| crystal | space group | system | theory | remark | result | observed |
|---|---|---|---|---|---|---|
| Ba<sub>2</sub>LaTaO<sub>6</sub> (barium lanthanum tantalum oxide) | R-3, no. 148 | strontium-on-tantalum substitution, site fraction 1/4 | DD-RSH-CAM | doubtful | calculated largest E<sub>g</sub> near the Fermi energy 3.008 eV; calculated ε(lowest unoccupied) − ε(highest occupied) 3.008 eV | - |
| HfW<sub>2</sub>O<sub>8</sub> (hafnium tungsten oxide) | P-3m1, no. 164 | tantalum-on-tungsten substitution, site fraction 1/6 | DD-r2SCANH | doubtful: the run may have ended in a false, metastable or unconverged electronic or spin state | calculated largest E<sub>g</sub> near the Fermi energy 5.125 eV; calculated ε(lowest unoccupied) − ε(highest occupied) 0.000 eV | - |
| Hf<sub>4</sub>ZrS<sub>10</sub> (hafnium zirconium sulfide) | P-3m1, no. 164 | neutral native zirconium interstitial, 60 atoms/cell | HSE06+D3(BJ) | - | calculated largest E<sub>g</sub> near the Fermi energy 0.550 eV; calculated ε(lowest unoccupied) − ε(highest occupied) 0.000 eV | - |
| sillimanite (Al2SiO5) | Pnma | Cu substituting for Al (6-fold site), 1 in 8 | MGGAC | - | calculated largest E<sub>g</sub> near the Fermi energy 4.276 eV; calculated ε(lowest unoccupied) − ε(highest occupied) 1.225 eV | undoped Al2SiO5 (Pnma): band gap 9.1 eV (single crystal, XPS valence edge plus core-level electron energy loss onset) |
| YSc<sub>2</sub>In<sub>3</sub>N<sub>6</sub> (yttrium scandium indium nitride) | P4mm, no. 99 | - | DFT (PBEsol) | - | calculated largest E<sub>g</sub> near the Fermi energy 0.318 eV; calculated ε(lowest unoccupied) − ε(highest occupied) 0.318 eV | - |
| Mg<sub>5</sub>ZnN<sub>4</sub> (magnesium zinc nitride) | Pmmn, no. 59 | oxygen-on-nitrogen substitution (6-fold site), site fraction 1/16 | hybrid DFT (HSE06) | - | calculated largest E<sub>g</sub> near the Fermi energy 1.681 eV; calculated ε(lowest unoccupied) − ε(highest occupied) 0.000 eV | - |
| Sn2Ge2Se3Te | Pm | I substituting for Se (site 4 of 6), 1 in 12 | rVV10 | - | calculated largest E<sub>g</sub> near the Fermi energy 0.595 eV; calculated ε(lowest unoccupied) − ε(highest occupied) 0.000 eV | - |
| In<sub>5</sub>Ga<sub>3</sub>P<sub>4</sub>As<sub>4</sub> | R3m, no. 160 | antimony-on-phosphorus substitution (site 3 of 4), site fraction 1/12 | HISS | - | calculated largest E<sub>g</sub> near the Fermi energy 1.070 eV; calculated ε(lowest unoccupied) − ε(highest occupied) 1.070 eV | - |
| Cs2Co3S4 | C2/m | - | r2SCANh | - | calculated largest E<sub>g</sub> near the Fermi energy 1.662 eV; calculated ε(lowest unoccupied) − ε(highest occupied) 1.662 eV; largest local magnetic moment (spin contribution) 2.580 Bohr magnetons | - |
| Ga<sub>5</sub>Al<sub>3</sub>Sb<sub>8</sub> (gallium aluminum antimonide) | Cmm2, no. 35 | silicon-on-antimony substitution (next to 3 Al and 1 Ga), site fraction 1/16 | DFT (PBEsol) | - | calculated largest E<sub>g</sub> near the Fermi energy 0.389 eV; calculated ε(lowest unoccupied) − ε(highest occupied) 0.000 eV | - |
| alpha-PbO2-type SnO<sub>2</sub> | Pbcn, no. 60 | silicon-on-oxygen substitution, site fraction 1/16 | DFT (r2SCAN) | - | calculated largest E<sub>g</sub> near the Fermi energy 0.734 eV; calculated ε(lowest unoccupied) − ε(highest occupied) 0.620 eV | SnO2 (Pbcn): band gap 3.74 eV (film, optical transmission) |
| As<sub>2</sub>S<sub>5</sub> | C2/c, no. 15 | phosphorus-on-arsenic substitution, site fraction 1/8 | PBEsol0 | - | calculated largest E<sub>g</sub> near the Fermi energy 2.818 eV; calculated ε(lowest unoccupied) − ε(highest occupied) 2.818 eV | undoped As2S5 (amorphous): optical gap 2.2 eV (optical absorption edge) |
| La2FeSnO6 | No. 148 | Y_La defect, site fraction 1/6 | WC | not the ground state | calculated largest E<sub>g</sub> near the Fermi energy 1.006 eV; calculated ε(lowest unoccupied) − ε(highest occupied) 0.061 eV | - |
| MgZn3SSe3 | Cm | neutral Mg vacancy, 32-atom cell | DFT (PBEsol) | - | calculated largest E<sub>g</sub> near the Fermi energy 1.591 eV; calculated ε(lowest unoccupied) − ε(highest occupied) 0.000 eV | - |
| SrBPO5 | P3121 | neutral O vacancy (next to 1 P), 24-atom cell | TASK | - | calculated largest E<sub>g</sub> near the Fermi energy 6.212 eV; calculated ε(lowest unoccupied) − ε(highest occupied) 6.212 eV | - |
| GaAlPSb | P-4m2 | - | DFT (r2SCAN) | - | calculated largest E<sub>g</sub> near the Fermi energy 0.740 eV; calculated ε(lowest unoccupied) − ε(highest occupied) 0.740 eV | - |
| As<sub>2</sub>Se<sub>3</sub> | C2/m, no. 12 | - | optB88-vdW | - | calculated largest E<sub>g</sub> near the Fermi energy 0.633 eV; calculated ε(lowest unoccupied) − ε(highest occupied) 0.633 eV | As2Se3 (amorphous): optical gap 1.76 eV (300 K, liquid quenched) |
| InGa<sub>4</sub>Al<sub>3</sub>N<sub>8</sub> (indium gallium aluminum nitride) | Cm, no. 8 | neutral aluminum on the gallium site (site 4 of 4), 32 atoms/cell | TASK | - | calculated largest E<sub>g</sub> near the Fermi energy 3.103 eV; calculated ε(lowest unoccupied) − ε(highest occupied) 3.103 eV | - |
| SnPt<sub>2</sub>SSe<sub>5</sub> | P3m1, no. 156 | neutral selenium monovacancy (site 3 of 5), 36 atoms/cell | HSE06+D3(BJ) | - | calculated largest E<sub>g</sub> near the Fermi energy 0.653 eV; calculated ε(lowest unoccupied) − ε(highest occupied) 0.653 eV | - |
| h-WO<sub>3</sub> | P6/mmm, no. 191 | copper-on-tungsten substitution, with 11.1% copper | r2SCANh | - | calculated largest E<sub>g</sub> near the Fermi energy 0.399 eV; calculated ε(lowest unoccupied) − ε(highest occupied) 0.000 eV; net magnetic moment of the simulation cell (spin only) 5 Bohr magnetons; largest local magnetic moment (spin contribution) 1.210 Bohr magnetons | WO3 (hexagonal, P6/mmm): optical gap 3.17 eV (nanostructure, hydrothermal nanosheet film grown with 20% ethanol, UV-Vis Tauc plot) |
| RbK2Bi | No. 187 | - | DFT (r2SCAN) | - | calculated largest E<sub>g</sub> near the Fermi energy 0.319 eV; calculated ε(lowest unoccupied) − ε(highest occupied) 0.319 eV | - |
| TaIrSi (tantalum iridium silicide) | F-43m, no. 216 | - | DFT-LDA | - | calculated largest E<sub>g</sub> near the Fermi energy 0.723 eV; calculated ε(lowest unoccupied) − ε(highest occupied) 0.723 eV | - |
| CsSrF<sub>3</sub> (cesium strontium fluoride) | P4/mbm, no. 127 | neutral cesium on the strontium site, 40 atoms/cell | HISS | - | calculated largest E<sub>g</sub> near the Fermi energy 7.678 eV; calculated ε(lowest unoccupied) − ε(highest occupied) 0.842 eV; net magnetic moment of the simulation cell (spin only) 1 Bohr magnetons; largest local magnetic moment (spin contribution) 0.252 Bohr magnetons | - |
| Ga<sub>7</sub>AlN<sub>6</sub>P<sub>2</sub> | Pm, no. 6 | neutral aluminum on the gallium site (site 5 of 5), 32 atoms/cell | B1WC | - | calculated largest E<sub>g</sub> near the Fermi energy 0.600 eV; calculated ε(lowest unoccupied) − ε(highest occupied) 0.600 eV | - |